Calculated properties

Task: estimate the PBE result for Ge9Si in Imm2.
Answer: computed bandgap 0.00 eV

Task: estimate the SevenNet-l3i5+D3(BJ) (machine-learned potential) result for AlGa2LuO6 in Cm, #8 (remark: doubtful: it relaxed to a cell whose proportions differ from the given one's by over 8%).
Answer: bulk elastic modulus 141 GPa

Q: What does SevenNet-0 (machine-learned potential) give for WMoN2 in P3m1 (+1.5% biaxial strain in the (11-20) plane, other dimensions held)?
A: The energy difference ΔE with respect to the unstrained lattice is 11.30 meV per atom and the direction-averaged in-plane stress σip (positive for tension) is 9.688 GPa.

Task: estimate the PBE result for RbGeBrI2 in Cm, #8.
Answer: formation energy from the elements -1.04 eV/atom

Q: What does PBEsol give for FePI in Pmn21, #31 (remark: without LO-TO splitting)?
A: The highest Γ-point phonon frequency is 393 cm^-1.

Task: estimate the PET-MAD-S 1.6 (machine-learned potential) result for CdHgSSe in R3m (-3% biaxial strain in the (0001) plane).
Answer: energy difference ΔE with respect to the unstrained lattice 13.33 meV per atom and direction-averaged in-plane stress σip (positive for tension) -2.611 GPa

Task: estimate the r2SCAN result for Sn3GePb3 in Cm, #8.
Answer: V/N 36.1 Å^3/atom

Task: estimate the SevenNet-l3i5 (machine-learned potential) result for GeRuSi in F-43m.
Answer: C11 137.6 GPa, C12 166.0 GPa and C44 -36.14 GPa

Q: What does PET-OMAD-S (machine-learned potential) give for ZrTi2HfSi4 in Pmmm, #47?
A: The formation energy from the elements is -0.57 eV/atom.

Task: estimate the SevenNet-l3i5 (machine-learned potential) result for TaZrC in P3m1, #156 (remark: doubtful: the cell is unstable against strain in DFT).
Answer: G_VRH 73.77 GPa, Young's modulus (Voigt–Reuss–Hill average) 194.6 GPa, C11 303.2 GPa, C12 114.9 GPa, C13 120.2 GPa and C33 292.2 GPa

Task: estimate the PBE result for NiFeO2 in P3m1, #156.
Answer: length of lattice vector a 3.010 Å, unit-cell edge length c 14.74 Å, theoretical density 6.311 g cm⁻³, mean NN distance 2.118 Å, shortest bond length from Fe to its first coordination sphere 2.123 Å and maximum distance from Fe to its first-shell neighbors 2.158 Å

Q: What does RPBE give for PdPtSi2 in Pmc21, #26 (remark: doubtful: the k-mesh, or the interpolation on it, may be too coarse)?
A: The density of electronic states g(E) within roughly 0.2 eV on either side of the Fermi level is 0.255 states/eV per atom.

Q: What does LAK give for Cd4Hg3SeTe6 in Cm, #8 (remark: doubtful: it includes the strain energy of another functional's geometry)?
A: The formation energy from the elements is -0.35 eV/atom.

Task: estimate the PBE result for VTaSe5 in I4mm, #107 (at 1 GPa) (remark: doubtful).
Answer: net magnetization 0.07 μB/atom

Q: What does PBEsol give for a two-dimensional structure of CrAsSe4 (-3% biaxial strain in its plane)?
A: The net magnetization is 0.33 μB/atom.

Task: estimate the EAM (force field) result for Pd (palladium) in Fm-3m, #225.
Answer: bulk elastic modulus 195 GPa
In the lab, it shows a bulk modulus of 180.8 GPa (fcc).

Task: estimate the GLLB-SC result for ilmenite-type zinc metagermanate in R-3, #148 (at 4.5 GPa).
Answer: conduction-band effective mass 0.28 m_e

Task: estimate the PBEsol result for Ba3Mn2O8 in R-3m (+0.5% uniaxial strain along [0001]).
Answer: largest atomic spin magnetic moment 1.574 Bohr magnetons, energy difference ΔE with respect to the unstrained lattice 0.110 meV per atom and applied uniaxial stress (σ > 0 for tension) 0.584 GPa

Task: estimate the PBE result for a two-dimensional structure of GeSe (germanium monoselenide) (remark: without LO-TO splitting).
Answer: highest Γ-point phonon frequency 232 cm^-1

Task: estimate the PBE result for a two-dimensional structure of MoTe2 (molybdenum(IV) telluride).
Answer: formation energy from the elements -0.19 eV/atom

Task: estimate the LDA result for Ag2CoAl in P3m1 (at 2.5 GPa).
Answer: net magnetization 0.25 μB/atom

Task: estimate the PBEsol result for Hf3Co3GeSi2 in P-6.
Answer: computed bandgap 0.00 eV

Task: estimate the PET-OMat-S (machine-learned potential) result for orthorhombic PVO4 in Cmcm, #63 (-1.5% biaxial strain in the (001) plane).
Answer: V/N 11.1 Å^3/atom
In experiments on unstrained PVO4 (Cmcm), the volume is 10.65 Å³/atom (diffraction).

Task: estimate the r2SCAN result for W3NbC2N2 in Pmm2, #25 (-2% biaxial strain in the (001) plane) (remark: doubtful).
Answer: energy difference ΔE with respect to the unstrained lattice 24.45 meV per atom

Task: estimate the PBE result for MgLi2Si2O6 in R-3, #148 (at 3 GPa).
Answer: length of lattice vector a 4.991 Å, unit-cell edge length c 15.15 Å, theoretical density 2.901 g cm⁻³, mean NN distance 1.716 Å, shortest bond length from Li to its first coordination sphere 2.014 Å and maximum distance from Li to its first-shell neighbors 2.014 Å

Task: estimate the PBEsol result for AlFeLa2O6 in P4/mmm, #123.
Answer: formation energy from the elements -2.96 eV/atom

Task: estimate the SCAN result for LiInO in C2/m, #12 (at 4 GPa).
Answer: density of electronic states g(E) within roughly 0.4 eV on either side of the Fermi level 0.116 states/eV per atom

Task: estimate the r2SCAN result for ScLa3O6 in P3m1, #156 (remark: doubtful).
Answer: harmonic average of the effective mass of holes over crystal directions 4.307 m_e

Q: What does PBEsol give for NiCoTiSi6 in P3m1, #156 (+3% shear strain between [0001] and [11-20])?
A: The density of electronic states g(E) within roughly 0.2 eV on either side of the Fermi level is 0.254 states/eV per atom, the energy difference ΔE with respect to the unstrained lattice is 4.140 meV per atom and the shearing stress (τ) is 3.204 GPa.

Q: What does PBE give for hcp magnesium metal (-1% biaxial strain in the (0001) plane)?
A: The V/N is 22.5 Å^3/atom.
In experiments on unstrained Mg (P63/mmc), the volume is 23.24 Å³/atom (diffraction).

Task: estimate the PBEsol result for 6H-carborundum in P63mc, #186.
Answer: V/N 10.4 Å^3/atom
When it is measured, the volume is 10.36 Å³/atom (6-layer polytype, diffraction).

Q: What does LDA give for CoDySi in Pnma, #62?
A: The density of electronic states g(E) within roughly 0.4 eV on either side of the Fermi level is 2.966 states/eV per atom, the electron spin polarization in an energy window around EF is -78.59 % and the largest atomic spin magnetic moment is 4.762 Bohr magnetons.